Computed values

formula  symmetry  case  expt.  theory  remark  ω_max(Γ) [1/cm]
orthorhombic SrCaAu2Zn  Imm2  uniaxial strain ε = +2% along [001]  -  PET-MAD-S 1.6 (machine-learned potential)  without LO-TO splitting  153
monoclinic ordered In0.25Ga0.75P0.25Sb0.75  Cm  -  -  PBEsol  without LO-TO splitting  249
Hg7Se6Te  R3m  at 1.5 GPa  -  Stillinger-Weber (force field)  without LO-TO splitting  220
Sc2Y3AlN6  Cmmm  -  -  PBEsol  without LO-TO splitting  586
monoclinic InBr2I  C2/m  -  -  LDA  without LO-TO splitting  173
hexagonal Hf2GaN  P63/mmc  -  -  HSE06  without LO-TO splitting  544
m-ZrO2  -  uniaxial strain ε = -2.4% along [010]  unstrained ZrO2 (monoclinic, P21/c): highest zone-centre phonon = 753 cm⁻¹ (powder, Raman spectroscopy)  PBEsol  without LO-TO splitting  751
CaAgSb  F-43m  -  -  r2SCAN  without LO-TO splitting  180
monoclinic Zn6Te5S  Cm  (001) biaxial strain, ε = +2%  -  PET-MAD-S 1.6+D3(BJ) (machine-learned potential)  without LO-TO splitting  271
cubic RhIn2  Fm-3m  -  -  r2SCAN  without LO-TO splitting  164
rhombohedral Sc2SeP  R-3m  -  -  r2SCAN  without LO-TO splitting  345
BaSrCu2P2  P-3m1  -  -  PBEsol  without LO-TO splitting  262